1. B20 MnSi (P213), double counting: fixed, kelvin: 600: r²SCAN+DMFT at 600 K with a fixed double counting, paramagnetic paramagnetic DMFT band gap 0.0 eV; vs observed: MnSi (P213): band gap 0 eV (a metal, no gap)
2. Sr2Fe(CN)2 (#72): r²SCAN E_form -0.61 eV atom⁻¹
3. Er2NiGe (#11): r²SCAN (remark: 4f moments left out) magnetic moment per atom 0.00 μ_B/atom
4. LiInW2O8 (lithium indium double tungstate) (#15): r²SCAN lattice thermal conductivity κa at 300 K from r2SCAN BTE calculations 3.34 W/m·K, lattice contribution to the thermal conductivity along b at 300 K (Boltzmann transport, r2SCAN meta-GGA) 2.57 W/m·K, lattice thermal conductivity κL in the c direction at 300 K from the phonon BTE with the r2SCAN functional 5.39 W/m·K, phonon mean-free-path at a normalised accumulated thermal conductivity of 0.5 at 300 K (Peierls–Boltzmann equation, r²SCAN) 23.8 nm, κL (avg., isotopically pure, 300 K, r2SCAN-BTE) 3.78 W/m·K, four-phonon contribution to the total scattering rate of heat-carrying phonons at 300 K (BTE, r2SCAN) 7.5 %
5. Mn13Fe3 (Amm2): r²SCAN+DMFT at 600 K with a fixed double counting, paramagnetic, with an assumed rate for phonons ρ_DMFT(600 K) 105 μΩ cm, DMFT thermopower in the paramagnetic state at 600 K -4 μV K⁻¹
6. CdGaON (#29): Boltzmann equation in r²SCAN fraction of the phonon thermal conductivity carried by interband tunneling at 300 K (r2SCAN BTE) 1.17 %, κph anisotropy ratio (max/min, 300 K, r2SCAN-BTE) 1.38, r2SCAN phonon thermal conductivity κph in the direction of poorest heat conduction at 300 K 12.2 W/m·K, r2SCAN BTE mode-averaged phonon linewidth normalized by frequency at 300 K 0.95 %, mean κ_lat at T = 300 K obtained by solving the phonon Boltzmann equation with r2SCAN force constants 14.01 W/m·K
7. BaCo2Ge2 (I4/mmm): r²SCAN compression modulus 58 GPa
8. B2 ScPd: a learned potential, at 300 K with vibrations, on a structure that the potential relaxed and DFT didn't MLIP atomic volume at 300 K with phonon contributions 17.78 Å³/atom; vs observed: volume 17.69 Å³/atom (diffraction)